Simulation summary

* 6H-SZn: PBE (remark: without LO-TO splitting) maximum zone-center phonon frequency (no LO-TO splitting) 325 cm^-1 [experimental value: SZn (F-43m): highest zone-centre phonon 277.5 cm⁻¹ (16 K, Raman scattering)]
* CuKN2V (P-4m2, No. 115): PET-OMat-S (machine-learned potential) (remark: without LO-TO splitting) maximum zone-center phonon frequency (no LO-TO splitting) 523 cm^-1
* θ-CuGa2 (P4/mmm, No. 123): PBEsol density of states N(E) averaged over approximately EF ± 0.2 eV 0.256 states/eV per atom, mean magnitude of the group velocity on the Fermi surface 10.94 10⁵ m/s
* alpha-PbO2-type O2Sn: PBEsol (remark: doubtful) hole effective mass (harmonic mean over directions) 2.212 m_e